First-principles data

PET-OMat-S (machine-learned potential) gives cubic ScPb2TaO6 (space group Fm-3m) a volume per atom of 13.8 Å^3/atom.
CHGNet 0.3.0 (machine-learned potential) predicts that barium iron tantalate (space group P4/mmm, No. 123) (-3% axial strain in the [110] direction) (remark: not the ground state) has a volume per atom of 13.8 Å^3/atom.
GGA-PBEsol gives praseodymium aluminate (space group R3̄c, No. 167) a volume per atom of 10.5 Å^3/atom. In the lab, it shows a volume of 10.78 Å³/atom (diffraction).
MACE-MPA-0 (machine-learned potential) gives La2NiLiSb4 (space group P-4m2) a volume per atom of 25.4 Å^3/atom.
GGA-PBE predicts that Mn₂PI (space group Cm, No. 8) has a volume per atom of 20.4 Å^3/atom.
EAM (force field) gives Fe₄CoPtNi₄ (space group Pm, No. 6) (+4.5% (001) biaxial strain) a volume per atom of 12.1 Å^3/atom.
LDA gives Ti₃TaCo₁₂ (space group R3̄m, No. 166) a volume per atom of 10.8 Å^3/atom.
r²SCAN gives PtCuAl₄ (space group Cmmm, No. 65) (at 3 GPa) a volume per atom of 16.3 Å^3/atom.
MACE-MPA-0 (machine-learned potential) gives Cd₂InGa₃O₈ (space group R3̄m, No. 166) (-1.2% (0001) biaxial strain) a volume per atom of 12.3 Å^3/atom.
MACE-MPA-0 (machine-learned potential) predicts that Co₃Ni₂Si₁₀ (space group R3̄m, No. 166) (-1.6% (112̄0) biaxial strain) has a volume per atom of 12.9 Å^3/atom.
PET-MAD-S 1.6 (machine-learned potential) gives platinum dibismuthide (space group P31m, No. 157) (-2% (0001) biaxial strain) a volume per atom of 26.3 Å^3/atom. In the lab, unstrained PtBi2 (Pa-3) shows a volume of 25.09 Å³/atom (diffraction).
GGA-PBEsol predicts that Ba₄Hf₃ZrS₁₂ (space group P1̄, No. 2) has a volume per atom of 23.9 Å^3/atom.
GFN1-xTB (tight binding) predicts that BC8 germanium has a volume per atom of 22.6 Å^3/atom. When Ge (Fd-3m) is measured, the volume is 22.64 Å³/atom (298 K, diffraction).
GGA-PBE gives YVCoAu (space group Amm2, No. 38) (at 5 GPa) a volume per atom of 18.1 Å^3/atom.
LDA predicts that CsCuO₂ (space group Cmcm, No. 63) has a volume per atom of 20.1 Å^3/atom. Experiment gives it a volume of 21.59 Å³/atom (diffraction).
r²SCAN gives tetragonal Zr₂Fe (+1% axial strain in the [100] direction) a volume per atom of 18.6 Å^3/atom. Experiment gives unstrained Zr2Fe (I4/mcm) a volume of 19.01 Å³/atom (diffraction).
MACE-MPA-0 (machine-learned potential) gives InGaAlP₃ (space group Cm, No. 8) (at 4 GPa) a volume per atom of 21.7 Å^3/atom.
PBE+D3(BJ) gives AsNbO₄ (space group Pmn2₁, No. 31) a volume per atom of 14.8 Å^3/atom.
PET-OMAD-S+D3(BJ) (machine-learned potential) predicts that Mo₂Se₃Te (space group P3m1, No. 156) (-1.2% (0001) biaxial strain) has a volume per atom of 19.3 Å^3/atom.
PET-MAD-S 1.6+D3(BJ) (machine-learned potential) gives WMoS2Se2 (space group P3m1) (-3% biaxial strain in the (0001) plane) a volume per atom of 18.3 Å^3/atom.
MACE-MPA-0 (machine-learned potential) gives SrGeCO (space group P3m1) a volume per atom of 16.8 Å^3/atom.
r2SCAN+rVV10 gives Al₂SeS (space group R3m, No. 160) (at 3 GPa) a volume per atom of 21.7 Å^3/atom.
PET-OMat-S (machine-learned potential) gives Ta3Co8Al (space group R3m) (at 15 GPa) a volume per atom of 11.7 Å^3/atom.
r²SCAN gives Ca₂OF₂ (space group Cmmm, No. 65) (at 1.5 GPa) a volume per atom of 14.0 Å^3/atom.
LDA predicts that Mo₂Co (space group Fm3̄m, No. 225) (at 1.5 GPa) has a volume per atom of 14.8 Å^3/atom.
GGA-PBEsol predicts that magnesium oxide (space group F4̄3m, No. 216) has a volume per atom of 12.0 Å^3/atom. When MgO (Fm-3m) is measured, the volume is 9.34 Å³/atom (296 K, diffraction).
r²SCAN predicts that Ta₃AlC₂ MAX phase (-0.75% axial strain in the [0001] direction) has a volume per atom of 13.2 Å^3/atom. In experiments on unstrained Ta3AlC2 (P63/mmc), the volume is 13.32 Å³/atom (293 K, diffraction).
LDA gives Pd4SiGe3 (space group Pm) (at 10 GPa) a volume per atom of 14.4 Å^3/atom.
GGA-PBEsol predicts that PbTiO₂Te (space group Pmm2, No. 25) has a volume per atom of 20.1 Å^3/atom.
GGA-PBE gives face-centered cubic cobalt (-0.75% axial strain in the [111] direction) a volume per atom of 10.8 Å^3/atom. Experiment gives unstrained Co (Fm-3m) a volume of 11.13 Å³/atom (diffraction).
GGA-PBEsol predicts that SnSi2O6 (space group C2) has a volume per atom of 14.2 Å^3/atom.
SevenNet-0 (machine-learned potential) gives CuMnO2 (space group P-1) (+1.5% uniaxial strain along [001]) a volume per atom of 12.2 Å^3/atom. Experimentally, unstrained CuMnO2 (C2/m) has a volume of 11.38 Å³/atom (diffraction).